Q: What does r²SCAN+rVV10 give for HI₂O₅F [P1, triclinic]?
A: The volume is 13.6 Å³/atom.

Task: estimate the DFT-PBEsol result for B2 ZnTi.
Answer: volume 14.9 Å³/atom

In experiments on MnBaGe (P4/nmm), the volume is 26.93 Å³/atom (diffraction).
Task: estimate the DFT-r2SCAN result for MnBaGe [P4/nmm, tetragonal].
Answer: volume 26.9 Å³/atom

Q: What does DFT-r2SCAN give for Sc₂SrO₂ [P4/nmm, tetragonal]?
A: The volume is 20.3 Å³/atom.

Q: What does DFT-r2SCAN give for Y₂Sr₃Si₃ [P6₃/mcm, hexagonal]?
A: The volume is 29.5 Å³/atom.

Q: What does r²SCAN+rVV10 give for ZnZrTe3 [Pnma]?
A: The volume is 29.7 Å³/atom.

Task: estimate the DFT-r2SCAN result for Cu2FeS3 [Imm2].
Answer: volume 17.8 Å³/atom

Q: What does r²SCAN+rVV10 give for PdV₃Sb₃ [C2/m, monoclinic]?
A: The volume is 19.1 Å³/atom.

Task: estimate the DFT-r2SCAN result for BiMg₂ [P3̄m1, trigonal].
Answer: volume 31.8 Å³/atom

Q: What does DFT-r2SCAN give for GaSc₂Fe₄MnY₈O₂₄ [P2₁/c, monoclinic]?
A: The volume is 11.5 Å³/atom.

Q: What does DFT-r2SCAN give for Ba3RhAs3 [P-1] (no spin)?
A: The volume is 29.1 Å³/atom.

Task: estimate the DFT-r2SCAN result for PdB₃ [P3̄, trigonal].
Answer: volume 9.3 Å³/atom